In the lab, InAs (F-43m) shows a volume of 27.79 Å³/atom (diffraction). Within GGA-PBEsol, rock-salt indium monoarsenide is found to have an atomic volume of 22.6 Å3/atom.

Within GGA-PBEsol, Mg5In2 [C2/m] is found to have an atomic volume of 22.7 Å3/atom.

Within GGA-PBE, Sc2Nb2AuAg [P-1] (atomic ordering with P-1 symmetry) is found to have an atomic volume of 19.6 Å3/atom.

AgAuTe [Cmcm] (-3% uniaxial strain along [001]) was studied in GGA-PBE, where its atomic volume equals 25.9 Å3/atom.

Experimentally, Ge (Fd-3m) has a volume of 22.64 Å³/atom (298 K, diffraction). diamond-cubic germanium [Fd-3m] was studied in GGA-PBEsol, where its atomic volume equals 23.0 Å3/atom.

Within PET-OMAD-S (machine-learned potential), ZrSn2PtTe8 [C2/m] is found to have an atomic volume of 29.8 Å3/atom.

As measured, PtSi (Pnma) has a volume of 14.95 Å³/atom (diffraction). Within GGA-PBEsol, PtSi [Pm-3m] is found to have an atomic volume of 14.1 Å3/atom.

SrTi2SnO6 [P4/mmm] (at 3 GPa) was studied in GGA-PBEsol, where its atomic volume equals 11.7 Å3/atom.

Within LDA, ordered In0.5Ga0.25Al0.25As [R3m] (-0.75% axial strain in the [0001] direction) is found to have an atomic volume of 24.8 Å3/atom.

FeCrGe [P6_3/mmc] was studied in PET-OMat-S (machine-learned potential), where its atomic volume equals 13.1 Å3/atom.

Within PW91, SrIr2 [Fd-3m] ((001) biaxial strain, ε = +2%) is found to have an atomic volume of 19.8 Å3/atom.

Within GGA-PBE, SnSi2CGe2 [Imm2] is found to have an atomic volume of 19.8 Å3/atom.

Within CHGNet 0.3.0 (machine-learned potential), In2AlAs2Sb [Imm2] (+1% axial strain in the [001] direction) is found to have an atomic volume of 29.5 Å3/atom.

Within SCAN, AuS (gold monosulfide) [Fm-3m] is found to have an atomic volume of 17.5 Å3/atom.

Ge3Si2C3 [P3m1] was studied in LDA, where its atomic volume equals 13.6 Å3/atom.

Within r²SCAN, half-Heusler ZrCoBi is found to have an atomic volume of 19.7 Å3/atom.

Experiment gives GeTe (Fm-3m) at ambient pressure a volume of 27.16 Å³/atom (diffraction). Within r²SCAN, rock-salt germanium(II) telluride (pressurized to 4 GPa) is found to have an atomic volume of 24.7 Å3/atom.

ordered W0.25Mo0.75S0.75Se1.25 [P3m1] ((0001) biaxial strain, ε = +1.6%) was studied in PET-OMAD-S+D3(BJ) (machine-learned potential), where its atomic volume equals 18.2 Å3/atom.

LaScAlN3 [I4mm] was studied in GGA-PBE, where its atomic volume equals 13.5 Å3/atom.

Within GFN1-xTB (tight binding), AlB5P6 [Cm] (+1.6% uniaxial strain along [100]) is found to have an atomic volume of 13.6 Å3/atom.

Within PET-MAD-S 1.6 (machine-learned potential), ordered TiTa0.5Nb0.5N2 [P2/m] is found to have an atomic volume of 10.1 Å3/atom.

Measurements on Tl5Te3 (I4/mcm) find a volume of 31.37 Å³/atom (diffraction). Tl5Te3 [I4/mcm] was studied in PET-OMat-S (machine-learned potential), where its atomic volume equals 33.6 Å3/atom.

As measured, unstrained SrTiO3 (Pm-3m) has a volume of 11.91 Å³/atom (diffraction). Within GGA-PBEsol, tausonite (strontium titanium trioxide) ((001) biaxial strain, ε = -0.8%) is found to have an atomic volume of 11.7 Å3/atom.

Within PBE+D3(BJ), SnPtS2Se2 [C2/m] is found to have an atomic volume of 21.2 Å3/atom.